DFT results

[PET-OMat-S (machine-learned potential)] Ge9Si [Imm2]: K_0 = 58 GPa
[GFN1-xTB (tight binding)] Ga6P4SbAs [Cm]: K_0 = 65 GPa
[MACE-MPA-0 (machine-learned potential)] HfMgO6SiZn [#146]: K_0 = 147 GPa
[r2SCAN] cubic perovskite Br3CsPb: K_0 = 21 GPa [experiment: Br3CsPb (orthorhombic perovskite, Pnma): bulk modulus 17.5 GPa (300 K, high-pressure synchrotron powder XRD)]
[RPBE] beta-AgLi [#221]: K_0 = 35 GPa
[SevenNet-0 (machine-learned potential)] CNRu2Ti4 [#164]: K_0 = 253 GPa
[PET-OMat-S (machine-learned potential)] BiCl6LiRb2 [#123]: K_0 = 17 GPa
[MACE-MPA-0 (machine-learned potential)] Mg2Co3Ni3C2 [P-4m2]: K_0 = 159 GPa
[SevenNet-0 (machine-learned potential)] GeSi6C7 [R3m]: K_0 = 201 GPa
[MACE-MPA-0 (machine-learned potential)] O4SiTi [#65]: K_0 = 248 GPa
[PBEsol] CHf [#194], started as wurtzite: K_0 = 199 GPa [experiment: CHf (Fm-3m): bulk modulus 241 GPa (298 K)]
[PBE] AgMgTlZr [#216]: K_0 = 78 GPa
[MACE-MPA-0 (machine-learned potential)] ordered KTa0.5Nb0.5O3 [#123]: K_0 = 167 GPa
[PET-OMat-S (machine-learned potential)] CrGa4 [#12] (remark: doubtful: it relaxed to a cell whose proportions differ from the given one's by over 8%): K_0 = 104 GPa
[MEAM (force field)] MnCo4Ni3 [P-4m2]: K_0 = 191 GPa
[MACE-MPA-0 (machine-learned potential)] Pt3PO4F3 [R3]: K_0 = 27 GPa